DFT results

AgIrSc2 (space group #225) by r²SCAN => bulk elastic modulus 132 GPa
PdRuLa2 (space group #225) by r²SCAN+SOC => average DOS within approximately ±0.2 eV of the Fermi level 0.598 states/eV per atom, Fermi-surface average of vF 3.681 10⁵ m/s
ZnBiO2I (space group I4mm) by GGA-PBEsol => static dielectric constant κ 29.6
RhSb (space group #194) by BEEF-vdW => volume 19.8 Å³ per atom; vs experimental value: RhSb (Pnma): volume = 18.26 Å³/atom (diffraction)
WZrHf2N4 (space group #156) by MACE-MPA-0 (machine-learned potential) => arithmetic mean of the Voigt and Reuss shear moduli 127.5 GPa, Young's modulus (Voigt–Reuss–Hill average) 326.4 GPa, second-order elastic constant C11 429.8 GPa, second-order elastic constant C12 170.2 GPa, second-order elastic constant C13 156.9 GPa, second-order elastic constant C33 398.6 GPa
molybdenum monocarbide (MoC) (space group #63), at 8 GPa by GGA-PBEsol => average DOS within approximately ±0.2 eV of the Fermi level 0.467 states/eV per atom, Fermi-surface average of vF 6.062 10⁵ m/s
layered antiperovskite Li7O2Br3 (space group I4/mmm) by r²SCAN+D4 => calculated bandgap energy 5.35 eV
GaZnTaSi (space group #119) by HISS => second-order elastic constant C13 66.95 GPa, second-order elastic constant C33 285.4 GPa, second-order elastic constant C44 91.76 GPa, Poisson's ratio (Voigt–Reuss–Hill average) 0.239, vL (polycrystal) 5.463 km/s, transverse sound velocity vt of the polycrystalline aggregate 3.199 km/s
D019 trititanium aluminide by r²SCAN => lattice parameter along the a axis 5.748 Å, lattice parameter c 4.630 Å, density 4.276 g/cm^3, average nearest-neighbor distance ⟨dNN⟩ 2.817 Å, shortest Al–X distance (X any atom) 2.828 Å; vs experimental value: a = 5.765, c = 4.625 Å (α2, D0_19, at 25 at.% Al), density = 4.28 g/cm³ (α2)
trigonal barium disilicide, at 1 GPa by GGA-PBEsol => second-order elastic constant C13 38.23 GPa, second-order elastic constant C33 83.85 GPa, second-order elastic constant C44 57.08 GPa, Poisson's ratio (Voigt–Reuss–Hill average) 0.227, vL (polycrystal) 5.144 km/s, transverse sound velocity vt of the polycrystalline aggregate 3.056 km/s; vs experimental value: BaSi2 (Pnma) at ambient pressure: longitudinal speed of sound = 4.1 km/s (measured sound velocity)
OsFeC8O8 (space group #12) by r²SCAN => hole effective mass (harmonic mean over directions) 2.642 m₀
SrCuSeF (space group P4/nmm) by HISS (remark: without LO-TO splitting) => maximum zone-center phonon frequency (no LO-TO splitting) 305 cm-1
Sn2CdPb2S5 (space group #166), -1.5% biaxial strain in the (0001) plane by r²SCANh => calculated bandgap energy 0.49 eV
CuTaMg2 (space group #139) by r²SCAN+SOC => E_form 0.29 eV per atom
cadmium cyanamide (CdCN2) (space group #122) by MS1 => calculated direct band gap 3.164 eV
NaCsSeF6 (space group #149) by HSE => calculated bandgap energy 5.80 eV
Ag2LiGe (space group #225) by r²SCAN => intrinsic resistivity at 300 K 13.4 μΩ·cm
Al4FeMn3 (space group #123) by GGA-PBEsol => volume 12.2 Å³ per atom
Ir2Nb2La (space group #69) by optB88-vdW => volume 21.5 Å³ per atom
BaCaAsBr (space group R-3m) by r²SCAN => me* 0.69 m₀
SnIn (space group #141) by HSE => average DOS within approximately ±0.2 eV of the Fermi level 0.469 states/eV per atom, Fermi-surface average of vF 11.35 10⁵ m/s
SrGeAs2O8 (space group C2/m) by mTASK => me* 0.56 m₀
cuprite cuprous oxide, +1.5% shear strain between [110] and [001] by HSE => frequency of the lowest Γ-point optical mode (negative values denote imaginary frequencies) 90.94 cm-1
NaAlTe2 (space group P-4m2) by HSE => E_form -0.77 eV per atom